DFT results

Formula & Space group & Case & Theory & Calculated band gap E$_g$ [eV] & lab value \\
\hline
Ca$_2$In & Cmcm & at 4.5 GPa & HSE06 & 0.00 & - \\
InB$_4$N$_2$P$_3$ & R3m & - & BEEF-vdW & 0.00 & - \\
ZnSnS3 & R-3 & - & HSE06 & 2.31 & - \\
Ga$_3$AlN$_3$P & Ima2 & - & mBJ & 0.31 & - \\
BiSeI (bismuth selenide iodide) & P2$_1$/m & - & PBE0 & 2.54 & BiSeI (Pnma): optical gap 1.3 eV (light polarised E parallel to c) \\
Mo$_5$Cu & C2/m & - & r²SCAN & 0.00 & - \\
alpha-elemental nitrogen & Pa-3 & - & DD-RSH-CAM & 14.99 & N2 (Pa-3): optical gap 8.5 eV (film, 6 K, VUV absorption) \\
ZrScTi$_2$V$_2$Ru$_2$ & P-4m2 & - & r²SCAN & 0.00 & - \\